{"compound": "Cs2NiF5", "space_group": "P4/mmm", "method": "PBE+U", "E_f [eV atom⁻¹]": -2.54}
{"compound": "Ba4PbBiO8", "space_group": "C2/m", "method": "r²SCAN", "E_f [eV atom⁻¹]": -2.22}
{"compound": "ilmenite cadmium titanate", "method": "r²SCAN+rVV10", "E_f [eV atom⁻¹]": -2.60, "experiment": "formation enthalpy -1231 kJ/mol (298 K, Barin's thermochemical tables)"}
{"compound": "Tl3Sb2Br9", "space_group": "P321", "method": "PBE", "E_f [eV atom⁻¹]": -0.74}
{"compound": "Ca2Ge", "space_group": "Pnma", "method": "r²SCAN", "E_f [eV atom⁻¹]": -0.73}
{"compound": "Cd3AsSe4I", "space_group": "P6_3mc, #186", "method": "r²SCAN+D4", "E_f [eV atom⁻¹]": -0.55}
{"compound": "LuYCl6", "space_group": "Cc, #9", "method": "r²SCAN+rVV10", "E_f [eV atom⁻¹]": -2.65}
{"compound": "Ta2O3F4", "space_group": "P2_1/m, #11", "method": "r²SCAN+rVV10", "E_f [eV atom⁻¹]": -3.28}
{"compound": "ScVH6", "space_group": "P4/mmm, #123", "method": "PBEsol", "E_f [eV atom⁻¹]": -0.24}
{"compound": "Ca(OH)Br·H2O", "space_group": "Pmm2", "method": "r²SCAN+D3", "E_f [eV atom⁻¹]": -1.66}
{"compound": "GdTaVO6", "space_group": "P2_1, #4", "method": "r²SCAN", "E_f [eV atom⁻¹]": -3.15}
{"compound": "Li2TeI6", "space_group": "R-3", "method": "optB86b-vdW", "E_f [eV atom⁻¹]": -0.64}
{"compound": "Li3BiS4", "space_group": "I-42m, #121", "method": "HSE06", "E_f [eV atom⁻¹]": -0.81}
{"compound": "Hf2Ga3", "space_group": "Fdd2", "method": "r²SCAN", "E_f [eV atom⁻¹]": -0.56}
{"compound": "KV3O5", "space_group": "P2_1, #4", "method": "r²SCAN+U", "E_f [eV atom⁻¹]": -2.38}
{"compound": "Ca122 (CaFe2As2)", "space_group": "I4/mmm, #139", "method": "r²SCAN", "E_f [eV atom⁻¹]": -0.58}
{"compound": "Tl2BaSnTe4", "space_group": "I-42m, #121", "method": "r²SCAN+rVV10", "E_f [eV atom⁻¹]": -0.77}
{"compound": "MnNiP", "space_group": "P4/nmm", "method": "r²SCAN+rVV10", "E_f [eV atom⁻¹]": -0.64}
{"compound": "Mg6Cu16Si7-type Mn6Ni16Ge7", "method": "r²SCAN", "E_f [eV atom⁻¹]": -0.30}
{"compound": "Zr2Ge2N5", "space_group": "P-3m1, #164", "method": "r²SCAN", "E_f [eV atom⁻¹]": -0.89}
{"compound": "V5B4S4", "space_group": "Imm2, #44", "method": "PBE", "E_f [eV atom⁻¹]": -0.82}
{"compound": "MgCoO2", "space_group": "P4/mmm", "method": "r²SCAN+U", "E_f [eV atom⁻¹]": -2.15}
{"compound": "ScHf3N5", "space_group": "Cm, #8", "method": "r²SCAN", "E_f [eV atom⁻¹]": -1.96}
{"compound": "NiTi2Te4", "space_group": "C2/m, #12", "method": "PBE", "E_f [eV atom⁻¹]": -0.56}
{"compound": "KLiMnTe2", "space_group": "I-4m2, #119", "method": "r²SCAN", "E_f [eV atom⁻¹]": -1.05}
{"compound": "strontium iodide (SrI2)", "space_group": "Pnnm, #58", "method": "vdW-DF3-opt2", "E_f [eV atom⁻¹]": -1.70, "experiment": "SrI2 (Pbca): formation enthalpy -558.1 kJ/mol (298 K)"}
{"compound": "Ba2TbNbO6", "space_group": "I4/m, #87", "method": "r²SCAN", "E_f [eV atom⁻¹]": -3.40}
{"compound": "FeCo3AlSi", "space_group": "Immm", "method": "PBE", "E_f [eV atom⁻¹]": -0.44}
{"compound": "Mn7O12", "space_group": "P-1, #2", "method": "r²SCAN+U", "E_f [eV atom⁻¹]": -1.91}
{"compound": "Gd2YbSnC", "space_group": "P4/mmm, #123", "method": "r²SCAN", "E_f [eV atom⁻¹]": -0.68}
{"compound": "NaTiVO4", "space_group": "P2_1/m, #11", "method": "r²SCAN", "E_f [eV atom⁻¹]": -2.80}
{"compound": "Rb2SiTeO6", "space_group": "P-31c", "method": "r²SCAN+rVV10", "E_f [eV atom⁻¹]": -1.94}